Computed values

formula, space group, system, theory, remark, result, observed
CrFeIr2, I-4m2, -, vdW-DF-cx+SOC, -, net spin moment 0.40 Bohr magnetons per atom, -
AgCuAl2Se4, I-42m, -, HISS, without LO-TO splitting, top zone-centre optical mode 403 cm-1, -
Mg3CdS3Se, Cm, -, r2SCAN, -, formation enthalpy -1.41 eV atom⁻¹, -
BaSrPdSi, R3m, -, HSE06, -, formation enthalpy -0.62 eV atom⁻¹, -
BaAg2Sn2, Fmmm, -, HSE06, -, volume 27.2 Å³ per atom, BaAg2Sn2 (I4/mmm): volume = 26.26 Å³/atom (diffraction)
LuNbAl4, F-43m, -, HSE06, -, formation enthalpy -0.45 eV atom⁻¹, -
Hf2BC, Amm2, -, HSE06, -, calculated electronic band gap 0.00 eV, -
Ta2WAl9, Fmmm, -, PBEsol, -, electronic DOS in a window of about ±0.4 eV centered on the Fermi energy 0.328 states/eV per atom; Hill shear modulus 100.7 GPa; modulus of elasticity (Hill average) 244.8 GPa; Poisson's ratio (Voigt–Reuss–Hill average) 0.216; polycrystalline longitudinal sound velocity 6.246 km/s; v_t (polycrystal) 3.761 km/s, -
Pt2B, Pnnm, -, PET-OMat-S (machine-learned potential), -, lowest zone-center optical phonon frequency (negative if imaginary) 73.40 cm-1, -
Ir2PdAl3, P4/mmm, on the lattice of Ir2PdGa3, r2SCAN, -, phonon contribution to the basal-plane electrical resistivity at 300 K 7.288 μΩ-cm; phonon-limited electrical resistivity ρ_c at 300 K 6.207 μΩ-cm; electron-phonon coupling strength λ 0.300; mean free path of electrons at 300 K 33.43 nm, -
Sc3Ni2Zn, P4/mmm, -, LDA, -, formation enthalpy -0.48 eV atom⁻¹, -
Mg3Zn3Se5Te, P3m1, -, r²SCAN-L, -, volume 25.4 Å³ per atom, -